Computed values

r2SCAN+rVV10 gives RbUCl6 [R-3] (remark: the magnetic order is undecided) a highest magnetic moment on any atom of 1.09 μ_B, a magnetisation μ_0M of 0.05 T and a magnetic energy difference ΔE = E_other − E_FM (lowest-energy other order) of 0.0 meV per magnetic atom.
r2SCAN gives Co16GeSi15 [Fm-3m] a highest magnetic moment on any atom of 0.98 μ_B, a magnetisation μ_0M of 0.51 T, an abs(P(E_F)) of 9 % and a magnetic energy difference ΔE = E_other − E_FM (lowest-energy other order) of 63 meV per magnetic atom.
r2SCAN gives rhombohedral Sr2NiRh3 [#166] a highest magnetic moment on any atom of 0.50 μ_B, a magnetisation μ_0M of 0.01 T, an abs(P(E_F)) of 15 % and a magnetic energy difference ΔE = E_other − E_FM (lowest-energy other order) of -7 meV per magnetic atom.
r2SCAN gives orthorhombic Sc3Ag4Al4 [#71] a highest magnetic moment on any atom of 0.15 μ_B, a magnetisation μ_0M of 0.02 T and an abs(P(E_F)) of 3 %.
r2SCAN gives tetragonal Fe2Al3 [#139] a highest magnetic moment on any atom of 1.23 μ_B, a magnetisation μ_0M of 0.00 T, an abs(P(E_F)) of 0.00 % and a magnetic energy difference ΔE = E_other − E_FM (lowest-energy other order) of -38 meV per magnetic atom.
r2SCAN+U predicts that tetragonal Gd2MoO6 [#142] has a highest magnetic moment on any atom of 6.85 μ_B, a magnetisation μ_0M of 0.00 T and a magnetic energy difference ΔE = E_other − E_FM (lowest-energy other order) of -4 meV per magnetic atom.
r2SCAN predicts that cubic Gd2Mn2O7 [#227] has a highest magnetic moment on any atom of 6.81 μ_B, a magnetisation μ_0M of 1.87 T and a magnetic energy difference ΔE = E_other − E_FM (lowest-energy other order) of 4 meV per magnetic atom.
r2SCAN gives tetragonal V2Ga5 [#127] a highest magnetic moment on any atom of 1.74 μ_B, a magnetisation μ_0M of 0.00 T, an abs(P(E_F)) of 0.00 % and a magnetic energy difference ΔE = E_other − E_FM (lowest-energy other order) of -125 meV per magnetic atom.
r2SCAN predicts that LaEu4O5 [I4/mmm] (remark: the magnetic order is undecided) has a highest magnetic moment on any atom of 6.65 μ_B, a magnetisation μ_0M of 0.00 T, an abs(P(E_F)) of 0.00 % and a magnetic energy difference ΔE = E_other − E_FM (lowest-energy other order) of -1 meV per magnetic atom.
r2SCAN+U predicts that triclinic MnTaO4 [#2] has a highest magnetic moment on any atom of 3.33 μ_B, a magnetisation μ_0M of 0.00 T and a magnetic energy difference ΔE = E_other − E_FM (lowest-energy other order) of -15 meV per magnetic atom.
r2SCAN predicts that ZrAu2 [I4/mmm] (remark: the magnetic order is undecided) has a highest magnetic moment on any atom of 0.22 μ_B, a magnetisation μ_0M of 0.00 T, an abs(P(E_F)) of 0.00 % and a magnetic energy difference ΔE = E_other − E_FM (lowest-energy other order) of -1 meV per magnetic atom.
r2SCAN+rVV10 predicts that tetragonal Sr2Cu2CoO2S2 [#139] has a highest magnetic moment on any atom of 2.35 μ_B and a magnetisation μ_0M of 0.00 T. In the lab, Sr2Cu2CoO2S2 (I4/mmm) shows an ordered moment of 3.8 μB (for Co, 5 K, powder neutron diffraction).
HSE06 gives orthorhombic MgFeGaO4 [#74] (remark: the magnetic order is undecided) a highest magnetic moment on any atom of 4.03 μ_B, a magnetisation μ_0M of 0.00 T and a magnetic energy difference ΔE = E_other − E_FM (lowest-energy other order) of 0.0 meV per magnetic atom.
r2SCAN+rVV10 predicts that rhombohedral Rb2Pd2Hg [#166] (remark: the magnetic order is undecided) has a highest magnetic moment on any atom of 0.01 μ_B, a magnetisation μ_0M of 0.01 T and an abs(P(E_F)) of 3 %.
r2SCAN predicts that tetragonal CaZrMn4Si4 [#123] has a highest magnetic moment on any atom of 2.38 μ_B, a magnetisation μ_0M of 0.00 T, an abs(P(E_F)) of 0.00 % and a magnetic energy difference ΔE = E_other − E_FM (lowest-energy other order) of -20 meV per magnetic atom.
r2SCAN gives cubic Y8VNi7Bi8 [#216] a highest magnetic moment on any atom of 3.01 μ_B, a magnetisation μ_0M of 0.00 T and a magnetic energy difference ΔE = E_other − E_FM (lowest-energy other order) of -16 meV per magnetic atom.
r2SCAN gives orthorhombic Fe5Ga [#65] a highest magnetic moment on any atom of 2.82 μ_B, a magnetisation μ_0M of 2.11 T, an abs(P(E_F)) of 34 % and a magnetic energy difference ΔE = E_other − E_FM (lowest-energy other order) of 82 meV per magnetic atom.
r2SCAN predicts that tetragonal LiCu5B12O24 [#82] (remark: the magnetic order is undecided) has a highest magnetic moment on any atom of 0.67 μ_B, a magnetisation μ_0M of 0.13 T, an abs(P(E_F)) of 100 % and a magnetic energy difference ΔE = E_other − E_FM (lowest-energy other order) of 3 meV per magnetic atom.
r2SCAN gives Co5O8 [F-43m] a highest magnetic moment on any atom of 2.64 μ_B, a magnetisation μ_0M of 0.46 T, an abs(P(E_F)) of 100 % and a magnetic energy difference ΔE = E_other − E_FM (lowest-energy other order) of 54 meV per magnetic atom.
HSE06 gives monoclinic GdNiO2 [#12] a highest magnetic moment on any atom of 6.88 μ_B, a magnetisation μ_0M of 0.00 T and a magnetic energy difference ΔE = E_other − E_FM (lowest-energy other order) of -6 meV per magnetic atom.
r2SCAN predicts that cubic Sc4Sb3 [#220] has a highest magnetic moment on any atom of 0.48 μ_B, a magnetisation μ_0M of 0.21 T, an abs(P(E_F)) of 32 % and a magnetic energy difference ΔE = E_other − E_FM (lowest-energy other order) of 23 meV per magnetic atom.
r2SCAN predicts that MgTiGa2 [P4/mmm] has a highest magnetic moment on any atom of 0.82 μ_B, a magnetisation μ_0M of 0.00 T, an abs(P(E_F)) of 0.00 % and a magnetic energy difference ΔE = E_other − E_FM (lowest-energy other order) of -18 meV per magnetic atom.
r2SCAN+rVV10 gives Y5Al2Te2 [Cmce] a highest magnetic moment on any atom of 0.38 μ_B, a magnetisation μ_0M of 0.14 T, an abs(P(E_F)) of 54 % and a magnetic energy difference ΔE = E_other − E_FM (lowest-energy other order) of 11 meV per magnetic atom.
r2SCAN+rVV10 gives FeRh2Te4 [C2/m] a highest magnetic moment on any atom of 3.08 μ_B, a magnetisation μ_0M of 0.00 T, an abs(P(E_F)) of 0.00 % and a magnetic energy difference ΔE = E_other − E_FM (lowest-energy other order) of -79 meV per magnetic atom.